Simulation summary

TmFe3Si2 (P6/mmm), (11-20) surface; r2SCAN; work function: 3.91 eV
triclinic LiSiF$_5$ (P$\bar{1}$); G0W0 from r²SCAN; calculated E$_g$^dir (G0W0+SOC): 13.61 eV; lowest direct bandgap relative to the fundamental bandgap (one-shot GW with spin-orbit interaction): 0.00 eV
double perovskite LuBa$_2$SbO$_6$; r2SCAN; mass per unit volume: 7.57 g/cm³; signed distance to the hull of all other phases (positive above): -120 meV/atom; cohesive energy per atom: 5.75 eV per atom
orthorhombic SnBaO$_2$ (Pmmn); r²SCAN+rVV10; hole polaron level depth (ε$_{pol}$ − E$_{VBM}$): 0.46 eV; hole self-trapping energy: 0.172 eV
CaRh3 (C2/m); r2SCAN; mass per unit volume: 8.42 g/cm³; signed distance to the hull of all other phases (positive above): 48 meV/atom; cohesive energy per atom: 4.87 eV per atom; electronic DOS g(E$_F$): 1.07 per eV per atom
orthorhombic MgSO$_4$ (magnesium sulfate) (Cmcm); r2SCAN; calculated band gap: 6.59 eV
CuGa2AsTe2 (I-4m2); r²SCAN+rVV10; E$_f$: -0.34 eV per atom
orthorhombic Al$_4$SiC$_4$ (Pnma); the study of doping limits (r²SCAN, against HSE06's band edges); p-type doping limit above the VBM: 1.15 eV; E$_{CBM}$ − E$_{pin}$ for n-type doping: 0.49 eV; larger of the doping-limit offsets E$_C$ − E$_{lim}$(n) and E$_{lim}$(p) − E$_V$: 1.15 eV
rhombohedral CaSnO$_3$ (calcium stannate) (R$\bar{3}$); a hybrid's calculation of manganese's light (HSE06 ΔSCF on r²SCAN+U's structure, scaled to measurement); Mn²⁺ photoluminescence (PL) energy: 2.265 eV
InAlGeS (I212121); r2SCAN; cell volume per atom: 24.8 Å³/atom
Ba4InO (Cmcm); rev-vdW-DF2; mass per unit volume: 5.17 g/cm³; signed distance to the hull of all other phases (positive above): 58 meV/atom; electronic DOS g(E$_F$): 0.44 per eV per atom
Sc2GeSe4 (Fd-3m); r²SCANh; calculated band gap: 1.37 eV